Calculated properties

Ti₃CN₂ (space group Immm) by GFN1-xTB (tight binding) (remark: without LO-TO splitting) → highest optical phonon frequency at Γ 538 cm^-1
Ba₂ZrTiO₆ (space group Fm3̄m) by r²SCAN → average volume per atom 13.9 Å3/atom
Ga₃P₂As (space group P3m1) by LDA → average volume per atom 20.4 Å3/atom
MnVAs2 (space group P-3m1) by LDA → density of states within about 0.2 eV of the Fermi energy 0.858 states/eV per atom, ⟨v_F⟩ 2.472 10⁵ m/s, near-E_F spin polarization -11.99 %, highest spin moment of any atom 2.479 μB
CoNi (space group P4/mmm), +1.5% biaxial strain in the (001) plane by MACE-MPA-0 (machine-learned potential) → strain energy 3.837 meV per atom, mean in-plane stress (negative in compression) 3.551 GPa
anatase-type ZrO₂ by SevenNet-l3i5 (machine-learned potential) → elastic Debye temperature θ_D 388.1 K
HfSnSe4 (space group P-3m1) by rev-vdW-DF2 → average volume per atom 26.3 Å3/atom
alpha-cristobalite SiO2 (space group P41212) by GGA-PBEsol → cell parameter a 5.047 Å, unit-cell edge length c 7.038 Å, crystallographic density D_x 2.226 g/cm³, ⟨d_NN⟩ 1.620 Å, minimum pair distance r_min around Si sites 1.620 Å [measured: a = 4.98, c = 6.95 Å (α-cristobalite), density = 2.26 g/cm³ (cristobalite, X-ray density, phase in fly ash sintered at 1200 C, X-ray diffraction)]
Ti₂PtNiSi₄ (space group Pm), -0.8% biaxial strain in the (001) plane by GGA-PBE → first-shell Si bond distance (max.) 2.915 Å, out-of-plane strain ε_⊥ for the (001) orientation 0.852 %
Mg₃WS₆ (space group Fm3̄m) by r²SCAN → average volume per atom 21.5 Å3/atom
Y₂ScInN₄ (space group C2/m), +2% biaxial strain in the (100) plane by GGA-PBE → lowest zone-center optical phonon frequency (negative if imaginary) 95.63 cm^-1, relative permittivity ε_r (electronic contribution, averaged over directions) 9.580, directionally averaged long-wavelength refractive index 3.095
InGaNAs (space group P3m1), +1.2% uniaxial strain along [11-20] by GGA-PBEsol → average volume per atom 19.0 Å3/atom
Pd₂TeSeS₂, freestanding sheet, -1% biaxial strain in its plane by GGA-PBE (remark: doubtful) → CBM depth below vacuum 3.90 eV
ferroelectric orthorhombic HfO₂ by LDA (VWN) → calculated minimum direct energy gap 4.402 eV [measured: HfO2 (monoclinic, P21/c): smallest direct gap = 5.61 eV (powder, 300 K, diffuse reflectance)]
Sc₂Ge₂Se₅ (space group P3̄m1) by LDA (VWN) → calculated minimum direct energy gap 0.721 eV
VMnAg₅ (space group Cm) by GGA-PBEsol (remark: not the ground state) → calculated bandgap energy 0.00 eV
MgAl (space group R3̄m) by RPBE → calculated bandgap energy 0.00 eV [measured: MgAl (phase not stated): band gap = 0 eV (metallic, no gap)]
Mn₂Sb₂Te₅ (space group P3̄m1), spins ferromagnetic by LDA → density of states within about 0.2 eV of the Fermi energy 0.322 states/eV per atom, near-E_F spin polarization 14.04 %, highest spin moment of any atom 4.138 μB
Rh₃Co₃Al₂ (space group P6̄m2) by GGA-PBEsol → near-E_F spin polarization -41.57 %, highest spin moment of any atom 1.486 μB
Sr2LaIn (space group Fm-3m) by GGA-PBEsol → density of states within about 0.2 eV of the Fermi energy 1.529 states/eV per atom, ⟨v_F⟩ 2.232 10⁵ m/s
Cd₄Hg₂SSe₅ (space group P3m1) by Stillinger-Weber (force field) → bulk elastic modulus 55 GPa
NiV₂ (space group Fm3̄m) by LAK → calculated bandgap energy 0.00 eV
CuAu-I Ga₀.₅Al₀.₅As, +2% biaxial strain in the (001) plane, other dimensions held by LDA (remark: without LO-TO splitting) → highest optical phonon frequency at Γ 359 cm^-1
Ge8SSe5Te2 (space group Pm) by LDA (remark: doubtful: it includes the strain energy of another functional's geometry) → formation enthalpy -0.16 eV per atom
ZrSiO4 (space group P2) by SevenNet-l3i5+D3(BJ) (machine-learned potential) → average volume per atom 15.6 Å3/atom [measured: ZrSiO4 (I41/amd): volume = 10.90 Å³/atom (diffraction)]
BaSrHf2O6 (space group P4/mmm) by HSE06@PBE → calculated bandgap energy 5.39 eV
RbH₈InN₄ (space group P4/n), -1.5% biaxial strain in the (001) plane by GGA-PBEsol → cell parameter a 7.477 Å, unit-cell edge length c 5.487 Å, crystallographic density D_x 2.862 g/cm³, ⟨d_NN⟩ 1.242 Å, minimum distance from H to its nearest neighbors 1.028 Å, first-shell H bond distance (max.) 1.030 Å
WSeTe (space group P63mc) by CHGNet 0.3.0+D3(BJ) (machine-learned potential) → average volume per atom 22.2 Å3/atom
CsKCdSe₂ (space group P4̄m2) by LDA (remark: doubtful) → relative permittivity ε_r (electronic contribution, averaged over directions) 5.657, directionally averaged long-wavelength refractive index 2.378
CuPdNiZn (space group F-43m) by PET-OMat-S (machine-learned potential) → Voigt–Reuss–Hill shear modulus 41.38 GPa, modulus of elasticity (Hill average) 113.8 GPa, elastic tensor component C11 167.9 GPa, elastic tensor component C12 144.6 GPa, elastic tensor component C44 89.54 GPa, polycrystalline Poisson's ratio ν (Hill average) 0.376
ScAl₂GaO₆ (space group R3), +3.38% shear strain between [1-100] and [0001] by LDA → electron effective mass 0.45 mₑ
ordered Si₀.₅Ge₀.₅ (space group Pmna), -1% biaxial strain in the (001) plane by r²SCAN (remark: without LO-TO splitting) → highest optical phonon frequency at Γ 504 cm^-1 [measured: Si0.5Ge0.5 (diamond-type random alloy, Fd-3m): highest zone-centre phonon = 490 cm⁻¹ (film, 300 K, Raman scattering)]